Simulation summary

compound  space group  system  functional  remark  result  experiment
tetragonal InBN₂  I4̄2d, no. 122  (110) slab, 4.8 Å thick layer  MGGAC  -  valence band maximum below the vacuum level 4.84 eV  -
tetragonal BiCu₂La₃O₈  P4mm, no. 99  -  r2SCAN  doubtful: the average over energy may be far from the value at the Fermi level itself, and can even change the other way  mean density of states in a window of roughly ±0.4 eV centred on E_F 0.169 states/eV per atom  -
orthorhombic Nb₅Ta₇  Cmmm, no. 65  Zr on the Nb site (Zr_Nb) (site 3 of 3), 1 in every 10 substituted  PBEsol  -  energy of substitution 0.39 eV  -
InGa2Al5As8  Cm  B substituting for Al (site 1 of 5), 1 in 10  r2SCAN  -  cell parameter a 26.28 Å; b lattice parameter 4.014 Å; c 6.958 Å; average distance from the impurity site to the 4 nearest atoms 2.201 Å; relative variation of the volume per atom -2.750 %  -
hexagonal SnGa₂Au₂  P6₃/mmc, no. 194  (0001) slab, 19.1 Å thick layer  r2SCAN  -  specific surface energy 0.80 J/m²  -
tetragonal PdPt₅Fe₄  P4/mmm, no. 123  Ni on the Fe site (Ni_Fe) (site 2 of 2), Ni doping level: 25%  WC  -  mean density of states in a window of roughly ±0.4 eV centred on E_F 1.097 states/eV per atom; spin polarisation in the vicinity of the Fermi level -20.54 %; total magnetic moment per cell 11.22 μ_B; maximum local spin moment 2.986 μ_B  -
trigonal TlRuTeO₆  P312, no. 149  (112̄0) slab, 7.9 Å thick layer  HISS  doubtful  theoretical energy band gap 0.34 eV  -
rhombohedral bismuth sulphide  R3̄c, no. 167  -  LDA  -  average volume per atom 26.8 Å³/atom  Bi2S3 (Pnma): volume = 24.91 Å³/atom (diffraction)